[DFT-PBEsol] Sc3YIn2Ga3N9 (P31m), ε_[1-100] = -1%, uniaxial: a-axis lattice constant = 5.470 Å, c = 7.720 Å, ρ_calc = 6.500 g/cm³, average nearest-neighbour interatomic distance = 2.167 Å, minimum first-shell distance around Ga = 2.062 Å, maximum distance from Ga to its first-shell neighbors = 2.263 Å
[DFT (LDA)] Ge3HfTi2O9 (Cmmm), at 2 GPa: a-axis lattice constant = 5.535 Å, unit cell dimension b = 16.75 Å, c = 3.865 Å, ρ_calc = 5.894 g/cm³, average nearest-neighbour interatomic distance = 1.946 Å, average Ge-site bond length (12 nearest neighbors) = 2.757 Å
[DFT-PBE] Ta2O5 (Pmmn), ε_biax = -0.5% in the (100) plane: a-axis lattice constant = 3.879 Å, unit cell dimension b = 13.04 Å, c = 3.890 Å, ρ_calc = 7.460 g/cm³, average nearest-neighbour interatomic distance = 1.918 Å, minimum first-shell distance around Ta = 1.876 Å; vs experiment: unstrained Ta2O5 (orthorhombic): density = 8.02 g/cm³ (theoretical density)
[DFT-PBE] InCu3O2 (P2), ε_[100] = +1.2%, uniaxial: a-axis lattice constant = 4.706 Å, unit cell dimension b = 4.373 Å, c = 9.625 Å, ρ_calc = 5.779 g/cm³, average nearest-neighbour interatomic distance = 1.942 Å, minimum first-shell distance around In = 2.412 Å
[PBE+U] Ag2MnNiF7 (Imma): a-axis lattice constant = 7.760 Å, unit cell dimension b = 10.29 Å, c = 7.619 Å
[DFT-PBE] lacunar spinel V4GeS8: a-axis lattice constant = 9.706 Å, ρ_calc = 3.871 g/cm³, average nearest-neighbour interatomic distance = 2.292 Å; vs experiment: a = 9.655 Å (300 K, diffraction), density = 3.932 g/cm³ (cubic, calculated from X-ray cell)
[DFT-r2SCAN] Ag2CuAl (P3m1), under an applied pressure of 2.5 GPa: a-axis lattice constant = 2.836 Å, c = 8.644 Å, ρ_calc = 8.447 g/cm³, average nearest-neighbour interatomic distance = 2.612 Å
[DFT-r2SCAN] Ga4C (P-43m): a-axis lattice constant = 4.296 Å, ρ_calc = 6.092 g/cm³, average nearest-neighbour interatomic distance = 2.045 Å, shortest distance between gallium and a neighbouring atom = 2.045 Å
[DFT-PBEsol] Pb2SnTiO6 (P21/c), ε_biax = +3% in the (001) plane: a-axis lattice constant = 8.285 Å, unit cell dimension b = 5.801 Å, c = 5.477 Å, ρ_calc = 8.542 g/cm³, average nearest-neighbour interatomic distance = 2.131 Å, minimum first-shell distance around Pb = 2.587 Å
[rev-vdW-DF2] WMoTe4 (P-3m1), +1% uniaxial strain along [0001]: a-axis lattice constant = 3.533 Å, c = 28.46 Å, ρ_calc = 8.533 g/cm³, average nearest-neighbour interatomic distance = 2.735 Å, minimum first-shell distance around Te = 2.732 Å, maximum distance from Te to its first-shell neighbors = 2.737 Å
[rev-vdW-DF2] InGaSbCl (P3m1), at 3 GPa: a-axis lattice constant = 3.332 Å, c = 19.74 Å, ρ_calc = 5.982 g/cm³, average nearest-neighbour interatomic distance = 2.822 Å, minimum first-shell distance around Cl = 2.628 Å, maximum distance from Cl to its first-shell neighbors = 2.927 Å
[PBE+U] BaNiAlF7 (C2/c): a-axis lattice constant = 9.367 Å, unit cell dimension b = 9.347 Å, c = 7.373 Å, β (conventional cell) = 122.5 °